DFT results

- orthorhombic Mn$_5$Fe$_2$Ni$_3$ [Cmmm], (110) slab, 4.6-Å-thick slab: r²SCAN (remark: doubtful: this method may have relaxed the cell to another structure than the given one) mean density of states in a window of roughly ±0.2 eV centred on E$_F$ 0.574 states/eV per atom, spin polarisation near the Fermi level -27.59 %, max. atomic spin moment m$_s$ 4.056 μB
- wolframite NiWO$_4$: SCAN+rVV10 (remark: not the ground state) max. atomic spin moment m$_s$ 1.658 μB [experiment: ordered moment 2.25 μB (for Ni, by neutron diffraction, on a single crystal)]
- Ag3Cu [P4/nmm], (100) surface, 4.3 Å film: r²SCAN+D3(BJ)-ATM mean density of states in a window of roughly ±0.2 eV centred on E$_F$ 0.264 states/eV per atom
- monoclinic Ga$_8$Al$_3$ [C2/m], (100) slab, 12.8-Å-thick slab: r²SCAN+SOC calculated electronic band gap 0.0 eV
- trigonal NbMo$_3$Se$_4$Te$_4$ [P3m1], I$_{Te}$ defect (site 2 of 4), 25% I-doped: PBEsol+DMFT largest long-lived d-shell local moment in the paramagnetic state 0.112 μB, highest instantaneous on-site magnetic moment of the d electrons 1.788 μB
- tetragonal IrNi$_4$ [I4/m], (100) slab, 8.4-Å-thick slab: LDA (remark: doubtful: the smearing may have much effect on the result) magnetic moment per atom 0.4 μB per atom
- monoclinic Cd$_6$S$_5$Te [C2], (100) slab, 18.9-Å-thick slab: GGA-PBEsol surface energy 0.4 J m⁻²
- monoclinic CdSn$_5$Te$_2$S$_4$ [C2/m]: r²SCAN (remark: doubtful: the cell and its end members may not have kept one structure) E$_{mix}$ (ref. CdSn$_5$Te$_6$ and CdSn$_5$S$_6$, both C2/m) 40.89 meV/atom
- NiPdCu4Zn6 [I4/mmm]: HSE06 (remark: doubtful: it includes the strain energy of another functional's geometry) E$_{mix}$ (ref. NiCu$_2$Zn$_3$ and PdCu$_2$Zn$_3$, both P4/mmm) 6.908 meV/atom
- monoclinic SrAgTaS$_4$ [P2$_1$/m], (001) slab, 7.7-Å-thick slab: r²SCAN+D3(BJ)-ATM+SOC calculated lowest direct bandgap 2.317 eV
- GaAl2B2N5 [Imm2], (010) surface, 14.3 Å film: r²SCAN+SOC calculated electronic band gap 2.4 eV
- tetragonal Ir$_2$RhGa$_4$ [I4/mmm], H$_{i}$ (q = 0) defect, simulation box of 28 atoms: GGA-PBEsol mean density of states in a window of roughly ±0.4 eV centred on E$_F$ 0.425 states/eV per atom